Calculated properties

| Compound | Space group | Case | Theory | Remark | Result | lab value |
|---|---|---|---|---|---|---|
| neodymium ditelluride (NdTe2) | P4/nmm, tetragonal | - | vdW-DF2 | - | enthalpy of formation -1.22 eV per atom | - |
| marokite (CaMn2O4) | - | - | r2SCAN0 | - | theoretical lowest direct bandgap 4.87 eV | - |
| orthorhombic dysprosium ferrite | - | r2SCAN-D4 optimized structure | hybrid DFT (HSE06) | on the structure from r²SCAN+D4 | clamped-ion dielectric permittivity ε(∞) 4.99 | - |
| cubic sodium monosulfide | - | - | vdW-DF-cx | - | C33 52.8 GPa; C44 17.0 GPa; C66 17.0 GPa | C44 21.3 GPa (antifluorite) |
| chalcopyrite cadmium tin diphosphide | I-42d, tetragonal | geometry optimized at the r²SCAN+rVV10 level | B3LYP | - | theoretical band-gap energy 1.40 eV | band gap 1.17 eV (chalcopyrite) |
| yttrium vanadate (YVO4) | I41/amd, tetragonal | - | r2SCAN0 | - | enthalpy of formation -3.34 eV per atom | - |
| Na2Ti2Sb2O | I4/mmm, tetragonal | - | hybrid DFT (HSE06) | - | cell length a 4.198 angstrom; length of lattice vector c 16.432 angstrom | a = 4.153, c = 16.56 Å (diffraction) |
| B20 PtAl | - | - | DFT (r2SCAN) | - | cell length a 4.884 angstrom | a = 4.866 Å (FeSi type) |
| holmium(III) phosphate (HoPO4) | I41/amd, tetragonal | - | r2SCANh | - | isotropic shear modulus 71.7 GPa; isotropic Young's modulus 187 GPa; effective isotropic Poisson ratio 0.307; C11 305 GPa; C12 33.1 GPa; C13 106 GPa | Young's modulus 170 GPa (polycrystal, 98% dense), Poisson's ratio 0.299 (polycrystal, 98% dense) |
| RbSn2Br5 | I4/mcm, tetragonal | - | revPBE+D3 | - | cell length a 8.327 angstrom; length of lattice vector c 14.717 angstrom | a = 8.433, c = 14.735 Å (tetragonal, (NH4)Pb2Br5 type, 295 K, neutron powder diffraction) |
| antifluorite Mg2Sn | Fm-3m | - | optB88-vdW | - | bulk modulus B 42 GPa | bulk modulus 41.66 GPa (298 K, adiabatic) |
| elemental tantalum (Ta) | Im-3m, cubic | - | hybrid DFT (HSE06) | - | Debye characteristic temperature 260 K | Debye temperature 245 K (bcc, 298 K) |
| 3R-silver indium oxide | - | r2SCAN-optimized structure | r2SCAN0 | - | theoretical band-gap energy 2.63 eV | band gap 1.92 eV (α, delafossite) |
| Zn2In2S5 | R3m, rhombohedral | - | optB86b-vdW | - | cell length a 3.882 angstrom; length of lattice vector c 45.773 angstrom | a = 3.85, c = 46.27 Å (IIIa, 300 K) |
| filled skutterudite PrFe4P12 | - | - | revPBE | - | atomic volume 14.3 Å³/atom | volume 14.03 Å³/atom (diffraction) |
| filled skutterudite LaFe4Sb12 | - | - | revTPSS | - | μ_spin(Fe) 0.32 μB | - |